Simulation summary

1. C18H8N4S2 [C2/m]: r2SCAN+D3(BJ)-ATM hole conductivity effective mass (directional harmonic mean) 2.353 m0
2. Al2Fe8Si [C2/m, No. 12], spins ferromagnetic: r²SCAN (remark: doubtful: it includes the strain energy of another functional's geometry) E_form -0.1 eV/atom
3. ordered CdGe0.5Si0.5N2 [I-42m, No. 121]: PET-OMat-S (machine-learned potential) E_form -0.2 eV/atom
4. USb2 (uranium diantimonide) [P4/nmm, No. 129]: PBEsol (remark: not the ground state) elastic modulus C13 44.82 GPa, elastic modulus C33 134.8 GPa, elastic modulus C44 33.02 GPa, max. atomic spin moment ms 1.700 μB, Poisson's ratio from the Hill-averaged bulk and shear moduli 0.306, polycrystalline longitudinal elastic wave velocity vl 3.600 km s⁻¹ [lab value: ordered moment 1.88 μB (for U)]